r2SCAN+rVV10 run on CdZn3Sb2N6 (P2_1), (010)-oriented surface (remark: may be polar) finished: surface energy = 1.09 J/m²
r2SCAN+rVV10 run on T2-MgAl2C2 (P-3m1), (01-12)-oriented surface finished: surface energy = 1.94 J/m²
r2SCAN run on Y3Zr2Sn2Sb (Cmcm) finished: density = 6.54 g/cm³, energy above competing phases = 23 meV/atom, cohesive energy = 4.96 eV/atom, states at Fermi level = 0.75 per eV per atom
RPA, on RPBE's structures run on Zr2CoGa8 (P4/mmm), (001)-oriented surface, sites: 2 finished: adsorption energy of CO in the RPA = -1.02 eV
r2SCAN run on RuO2 (P42/mnm) finished: density = 7.03 g/cm³, cohesive energy = 5.19 eV/atom, states at Fermi level = 0.38 per eV per atom [expt.: density 6.97 g/cm³ (rutile), cohesive energy 5.02 eV per atom (heats of formation)]
r2SCAN+U run on Mg3NiO4 (Pm-3m) finished: energy of formation = -2.61 eV per atom
r2SCAN+rVV10 run on Al2GeTe2 (P21/m) finished: theoretical band gap = 1.64 eV
r2SCAN run on PtZn3 (Pm-3m), (111)-oriented surface finished: adsorption energy of whole H2S in r2SCAN = -0.16 eV
r2SCAN run on Sr2CoTaO6 (P63/mmc) finished: volume = 12.2 Å³ per atom
r2SCAN+U+rVV10 run on NiMo2O7 (P-1) finished: shear modulus = 40 GPa, Young's modulus = 104 GPa
TASK run on BaCaTe2 (R-3m) finished: theoretical excess of the least direct gap over the band gap in TASK = 0.72 eV
r2SCAN run on HfTi4N4 (I4/m) finished: density = 7.18 g/cm³, energy above competing phases = 47 meV/atom, cohesive energy = 6.68 eV/atom, states at Fermi level = 0.48 per eV per atom
r2SCAN run on CoOs4Ir4Au (P-3m1) finished: theoretical band gap = 0.00 eV
the study of doping limits (r2SCAN, against HSE06's band edges) run on La3YO5Te (P3m1) finished: p-type doping limit above the valence-band top = -0.65 eV, n-type doping limit below the conduction-band bottom = 0.20 eV
r2SCAN run on EuYRh6B4 (Pmmm), neutral V(Y) finished: change of the net moment by a vacancy = 0.00 μB
r2SCAN+U+rVV10 run on Ag2CuO4 (I41/a) finished: largest atomic moment = 0.65 μB, magnetisation = 0.00 T, lead of parallel spins over the best other order = -6 meV per magnetic atom
r2SCAN run on In3SeS4 (Cm) finished: energy of formation = -0.62 eV per atom
r2SCAN run on Y8Pd24B (Pm-3m) finished: volume = 16.8 Å³ per atom
LDA run on Y2Sc3Si4 (Pnma) finished: energy of formation = -0.92 eV per atom
r2SCAN run on MgFeGe2 (Pbam) finished: net moment = 0.00 μB per atom
r2SCAN, under hydrostatic pressure run on Cu8HgCd15In7BS32 (P1) finished: bulk modulus under hydrostatic pressure = 66 GPa
r2SCAN run on Hf2Zr6C5O4 (C2/m), (20-1)-oriented surface, slab: large finished: adsorption energy of H by r2SCAN = 0.11 eV
r2SCAN+D4 run on monoclinic As2Se3 (P21/c) finished: volume = 28.1 Å³ per atom [expt.: volume 25.62 Å³/atom (diffraction)]
r2SCAN+D4 run on Sc2C (R-3m) finished: shear modulus = 50 GPa, Young's modulus = 126 GPa